Calculations on yttrium manganese sulfide (Y2MnS4) (#36) with r²SCAN+rVV10 yield an average volume per atom of 21.3 Å^3/atom.
With r²SCAN+rVV10, we obtain for chromium vanadium chloride (Cr3VCl8) (#12) a theoretical minimum direct band gap of 1.00 eV.
Calculations on nickel oxide (Ni7O8) (#225) with r²SCAN yield a ρ of 6.36 g cm⁻³, an E_hull (compound itself excluded from the hull) of -10 meV atom⁻¹ and an atomisation energy per atom of 4.84 eV per atom.
Calculations on barium vanadium sulfide (Ba3V2S8) (#166) (no spin) with GGA-PBE yield an average volume per atom of 31.0 Å^3/atom.
Calculations on lithium palladium oxide (Li2PdO2) (#71) with GGA-PBE yield a magnetic moment of 0.00 μ_B/atom.
With r²SCAN, we obtain for lithium vanadium hydride (Li3VH6) (#148) a heat of formation of -0.27 eV per atom.
With r²SCAN, we obtain for PtSbTe (#198) a ρ of 10.26 g cm⁻³, an E_hull (compound itself excluded from the hull) of 51 meV atom⁻¹, an atomisation energy per atom of 3.93 eV per atom and an electronic DOS g(EF) of 0.43 per eV per atom.
Calculations on intermetallic Os2HfSn (#225) with r²SCAN yield an average volume per atom of 16.7 Å^3/atom.
Calculations on FeCrO2(OH)2 (#6) with r²SCAN+U yield a magnetic moment of 0.25 μ_B/atom.
Calculations on strontium calcium zinc nitride (SrCaZn4N4) (#164) with r²SCAN yield a ρ of 5.77 g cm⁻³, an E_hull (compound itself excluded from the hull) of 3 meV atom⁻¹ and an atomisation energy per atom of 3.38 eV per atom.
Calculations on Mn2SiO4 (Pnma) with r²SCAN+U yield an average volume per atom of 11.6 Å^3/atom. Experimentally, it has a volume of 11.61 Å³/atom (diffraction).
With r²SCAN with spin-orbit coupling, we obtain for cesium potassium thallium phosphide (Cs2K4TlP3) (#1) a r2SCAN spin splitting at the valence band maximum of 10 meV, a conduction-band-edge spin splitting calculated with r²SCAN of 1 meV, an αR (CBM, r2SCAN) of 0.15 eV Å, a single-axis share of the spin texture at the conduction band minimum in r²SCAN of 57 % and an overall proportion of CBM spin polarization along one axis from r2SCAN of 57 %.
With GGA-PBEsol, we obtain for lanthanum iron oxide (LaFeO3) (#167) a heat of formation of -2.47 eV per atom. When LaFeO3 (Pnma) is measured, the formation enthalpy is -1374 kJ/mol (298 K).
With r²SCAN, we obtain for lithium magnesium oxide (Li4Mg3O5) (#166) a theoretical bandgap of 5.66 eV.
With GGA-PBE, we obtain for Ag8Te5Se3 (#1) an average volume per atom of 26.4 Å^3/atom.
With r²SCAN, we obtain for GdWB2 (Pnma) a maximum local magnetic moment of 7.01 Bohr magnetons, a magnetization of 1.58 T, a spin polarization ratio at the Fermi energy (absolute value) of 9 % and a ferromagnetic stabilization energy relative to the lowest competing magnetic order of 5 meV per magnetic atom.
With HSE06, we obtain for I6BrCl (#1) a theoretical minimum direct band gap of 1.85 eV.
Calculations on ZnCN2 (Cm) with r²SCAN+D4 yield an average volume per atom of 12.1 Å^3/atom. As measured, ZnCN2 (I-42d) has a volume of 13.16 Å³/atom (293 K, diffraction).
Calculations on MnSn(BO3)2 (#148) with r²SCAN+U yield a magnetic moment of 0.00 μ_B/atom. Experimentally, it has a saturation moment per atom of 0.502 μB (powder, in a saturating field, 1.8 K, saturation magnetization in fields up to 14 T).
With AFQMC on cohesion (with the RPA's size correction), we obtain for delafossite CuGaO2 (R-3m) an E_coh (AFQMC) of 4.60 eV per atom and a relative correlation contribution to the cohesive energy of 45 %.
With r²SCAN, we obtain for RbCdBrCl2 (#65) a magnetic moment of 0.00 μ_B/atom.
With r²SCAN+rVV10, we obtain for LiTa2O5(OH) (#1) a heat of formation of -2.73 eV per atom.
Calculations on NbNBr (R-3m) with r²SCAN yield a ρ of 5.70 g cm⁻³, an E_hull (compound itself excluded from the hull) of 26 meV atom⁻¹, an atomisation energy per atom of 5.33 eV per atom and an electronic DOS g(EF) of 0.29 per eV per atom.
Calculations on calcium chromium chloride (CaCrCl4) (#2) with r²SCAN+rVV10 yield a theoretical minimum direct band gap of 1.50 eV.
With GW (G0W0@r²SCAN), we obtain for layered α-LiAlO2 (start: r²SCAN) a theoretical bandgap of 10.20 eV.
Calculations on CrReO4F2 (#1) with PET-OMat yield a MLIP-predicted thermal pressure coefficient αK_T at 300 K of 1.55 MPa/K.
Calculations on Rb2NiP2 (Pnma) with HSE06 yield a theoretical minimum direct band gap of 2.17 eV.
With r²SCAN, we obtain for B2 LaHg an average volume per atom of 29.6 Å^3/atom. Measurements on it find a volume of 28.25 Å³/atom (diffraction).
With r²SCAN+rVV10, we obtain for Cs4CuO3 (Immm) a theoretical minimum direct band gap of 0.41 eV.
With r²SCAN, we obtain for Pb3(AsO4)2 (#5) an electronic contribution to the dielectric constant from r2SCAN of 4.31.
With optB86b-vdW, we obtain for mercury selenide (HgSe) (#62) a magnetic moment of 0.00 μ_B/atom.
With r²SCAN+U+rVV10, we obtain for potassium tungsten chloride (K2WCl6) (#139) a heat of formation of -1.65 eV per atom. Measurements on K2WCl6 (Fm-3m) find a formation enthalpy of -1380 kJ/mol, or -1.589 eV/atom (single crystal, 298 K).